Computed values

Ag2AlBO4 (I-4)
functional: MACE-MPA-0 (machine-learned potential)
lowest optical phonon at the zone centre (negative if imaginary): 70.54 cm⁻¹

B4HfY (P-3m1)
functional: r2SCAN
density of states within about 0.4 eV of the Fermi level: 0.213 states/eV per atom

ordered Hf0.5Ti0.5WO4 (001) (Immm), 3.4 Å thick film
functional: PBEsol
surface energy: 1.37 J/m2

Zn2SiO4 (I-42d), C substituting for O, 1 in 16
functional: HSE06
substitution energy: 7.78 eV

Ba2Ga3SiZn4 (P-4m2)
functional: r2SCAN
density of states within about 0.4 eV of the Fermi level: 0.428 states/eV per atom

K2O4OsRb (100) (I-4m2), 6.3 Å thick film
functional: r2SCAN
largest spin moment on one atom: 0.397 μB

germanium ditelluride (GeTe2) (I-42d), (110) facet, 6.2 Å thick film
functional: PBEsol
mean distance to the nearest neighbour: 2.671 Å
distance between the film's outermost nuclei: 4.077 Å
shortest distance between two atoms: 2.612 Å

CrRh2, slab model of the (010) surface, t_film ≈ 14 Å, surface ∥ parent {10-10}_hex, Ir replacing the outermost Rh
functional: LDA
density of states within about 0.2 eV of the Fermi level: 1.260 states/eV per atom

3R-gallium selenide, Ta at the Ga position (Ta_Ga) (site 2 of 2), substitution level 1/14
functional: HSE06+D3(BJ)
calculated widest gap near the Fermi level: 1.261 eV
calculated gap between filled and empty levels: 1.261 eV
net spin moment of the cell: 2 μB
largest spin moment on one atom: 1.241 μB
experiment: undoped GaSe (R3m): band gap 2.1 eV (Photoluminescence)

HfAu2Al (Fm-3m), Zn substituting for Au, 1 in 16
functional: r2SCAN
remark: doubtful
substitution energy: 0.88 eV

AgS2 (Fmmm), Cd at the Ag position (Cd_Ag), substitution level 1/10
functional: r2SCAN
remark: doubtful: it includes the strain energy of another functional's geometry
substitution energy: -0.26 eV

CaCl2O2Pb2, neutral O vacancy defect (v_O) in a sheet, 35-atom simulation cell
functional: LDA
ionization energy: 5.08 eV

Ag2AlLa8 (110) (C2/m), 9.8 Å thick film
functional: HSE06
work function: 2.68 eV

Hf4Fe2PdPtSb4 (I-4)
functional: LDA
energy of mixing from Hf2FePtSb2 and Hf2FePdSb2 in the I-42d structure: 0.088 meV/atom

W2MoSiC4 (P3m1), neutral C vacancy (next to 1 Mo and 3 Si), 32-atom cell
functional: SCAN+rVV10
density of states within about 0.4 eV of the Fermi level: 0.449 states/eV per atom

GaNiPdSc (F-43m)
functional: r2SCAN-L
remark: doubtful: it includes the strain energy of another functional's geometry
energy of formation: -0.65 eV/atom

Pd4Ti3 (R-3), neutral Pd vacancy defect (v_Pd) (14-fold site), supercell of 28 atoms, under titanium-rich conditions
functional: PBEsol
defect formation energy: 0.76 eV

AuPd14Zr (P4/mmm), neutral Zr-on-Pd antisite (Zr_Pd) (site 5 of 5), 32-atom simulation cell
functional: r2SCAN+rVV10
density of states within about 0.4 eV of the Fermi level: 0.793 states/eV per atom

Al3AsBP3 (Cm)
functional: PET-MAD-S 1.6 (machine-learned potential)
volume: 18.8 Å³/atom

TiSi7C8 (P3m1), N substituting for C (site 4 of 8), 12.5% N
functional: HSE06
remark: doubtful
net spin moment of the cell: 0.040 μB
largest spin moment on one atom: 0.026 μB

Al3GaLa (100) (I4mm), 4.3 Å thick film
functional: r2SCAN
calculated band gap: 0.00 eV

AlN2Y (010) (Pna2_1), 7.0 Å thick film
functional: HSE06
mean distance to the nearest neighbour: 1.922 Å
distance between the film's outermost nuclei: 5.532 Å
shortest distance between two atoms: 1.795 Å

Mo2NiRh (I4/mmm)
functional: HSE06
density of states within about 0.2 eV of the Fermi level: 0.561 states/eV per atom
mean Fermi velocity: 5.317 10⁵ m/s

Co3NiV2 (C2)
functional: PBEsol
volume: 10.9 Å³/atom